First-principles data

## MgVSiO4 (Imma)
r2SCAN results
average volume per atom: 9.7 Å^3/atom

## Ti$_2$GeO$_2$ (P1)
r2SCAN results
remark: the magnetic order is undecided
maximum local magnetic moment: 0.59 Bohr magnetons
magnetisation μ$_{0M}$: 0.01 T
abs((N_↑ − N_↓)/(N_↑ + N_↓)) at E$_F$: 6 %
E(lowest non-FM order) − E(FM): 0.0 meV per magnetic atom

## VTa$_4$B$_2$As (I4/mcm)
r2SCAN results
ΔH$_f$: -0.76 eV/atom

## LaAu2InO4 (P2/c)
r2SCAN results
average volume per atom: 16.3 Å^3/atom

## PbAuLa (F$\bar{4}$3m)
r2SCAN results
net magnetization: 0.00 μB/atom

## CuCr$_2$V (P2$_1$/m)
r2SCAN results
crystal density: 7.15 g/cm³
energy above the lowest-energy combination of other phases: 13 meV per atom
energy of cohesion: 3.87 eV/atom
Fermi-level density of states: 0.47 per eV per atom

## Mn3(AsO4)(OH)4 (Pnma)
r²SCAN+U results
ΔH$_f$: -1.62 eV/atom

## Ti$_5$Sc$_3$Mg$_4$S$_{16}$ (R$\bar{3}$m), double counting: fixed, bands: r2scan, kelvin: 600
r²SCAN+DMFT at 600 K with a fixed double counting results
share of the density of states projected onto magnetic ions at the poorer gap edge in dynamical mean-field theory (0 if there is no gap or a wide band sets it): 0.00 %

## La$_2$WO$_7$ (P3)
r²SCAN+rVV10 results
computed VBM–CBM gap: 3.12 eV

## GaKO$_2$ (R3)
r2SCAN results
ΔH$_f$: -1.97 eV/atom

## GaMn$_2$Li (Fm$\bar{3}$m), double counting: fixed, bands: r2scan, kelvin: 600
r²SCAN+DMFT at 600 K with a fixed double counting results
share of the density of states projected onto magnetic ions at the poorer gap edge in dynamical mean-field theory (0 if there is no gap or a wide band sets it): 0.00 %
DMFT lasting moment m averaged over the Mn sites: 3.42 Bohr magnetons

## NbCuCs$_2$S$_4$ (Imm2)
r2SCAN results
crystal density: 3.68 g/cm³
energy above the lowest-energy combination of other phases: -20 meV per atom
energy of cohesion: 4.24 eV/atom

## W$_2$CaO$_6$ (Pmn2$_1$)
r²SCAN+U results
average volume per atom: 12.6 Å^3/atom

## MnCo$_3$Se$_4$ (P$\bar{4}$2m)
r²SCAN+rVV10 results
average volume per atom: 20.0 Å^3/atom

## ZrAu$_2$Pt$_2$O$_5$ (C2/m)
r2SCAN results
maximum local magnetic moment: 0.44 Bohr magnetons
magnetisation μ$_{0M}$: 0.00 T
E(lowest non-FM order) − E(FM): -6 meV per magnetic atom

## Ir$_2$Au$_2$Te$_5$ (P2$_1$/m)
r²SCAN+rVV10 results
average volume per atom: 23.9 Å^3/atom

## NiZn$_4$O$_5$ (R3m)
r²SCAN+U results
G-modulus: 35 GPa
Young's modulus: 96 GPa

## PdNiBa$_2$O$_4$ (P2$_1$/m)
r2SCAN results
average volume per atom: 17.4 Å^3/atom

## Co$_2$TiAs (Fm$\bar{3}$m)
r2SCAN results
remark: the magnetic order is undecided
maximum local magnetic moment: 1.36 Bohr magnetons
magnetisation μ$_{0M}$: 0.65 T
abs((N_↑ − N_↓)/(N_↑ + N_↓)) at E$_F$: 36 %

## α-PbO2-type MnF$_2$
r²SCAN+U+rVV10 results
crystal density: 4.04 g/cm³
experiment: density = 3.99 g/cm³ (orthorhombic high-pressure phase (II), X-ray density, X-ray diffraction)

## CsMnBr3 (P63/mmc)
r²SCAN+U+rVV10 results
K$_0$: 18 GPa

## CuZn3O3 (Pmm2)
r2SCAN results
crystal density: 6.19 g/cm³
energy above the lowest-energy combination of other phases: 47 meV per atom
energy of cohesion: 3.76 eV/atom
Fermi-level density of states: 0.06 per eV per atom

## SnMg$_3$P$_2$Se$_2$ (P3m1)
r²SCAN+rVV10 results
ΔH$_f$: -0.83 eV/atom

## YNbPd2Se5 (Amm2)
r²SCAN+rVV10 results
net magnetization: 0.00 μB/atom

## LiFeAlH6 (P312)
r2SCAN results
G-modulus: 19 GPa
Young's modulus: 48 GPa

## (101) SnGa$_2$HgAs$_4$ surface (I$\bar{4}$)
r²SCAN+rVV10 results
γ$_{surf}$: 0.76 J/m²

## IrCo$_3$Mn$_2$ (P$\bar{3}$m1)
r2SCAN results
ΔH$_f$: -0.19 eV/atom

## SrB$_4$O$_7$ (P4$_1$2$_1$2)
QSGW with the vertex results
E$_g$ (QSGW with vertex corrections): 12.04 eV
E$_g$^dir (QSGW + vertex): 12.39 eV
experiment: SrB4O7 (orthorhombic Pmn21): optical gap = 10.33 eV (optical absorption edge)

## RuLiO$_3$ (R3c)
HSE06 results
ΔH$_f$: -1.30 eV/atom

## PbHf2O2 (I4/mmm), (105) surface
r2SCAN results
γ$_{surf}$: 1.03 J/m²

## Sc4MoN4 (I4/m)
r2SCAN results
maximum local magnetic moment: 0.90 Bohr magnetons
magnetisation μ$_{0M}$: 0.00 T
abs((N_↑ − N_↓)/(N_↑ + N_↓)) at E$_F$: 0.00 %
E(lowest non-FM order) − E(FM): -16 meV per magnetic atom

## NiAgPS$_4$ (C2/m)
r²SCAN+rVV10 results
average volume per atom: 19.2 Å^3/atom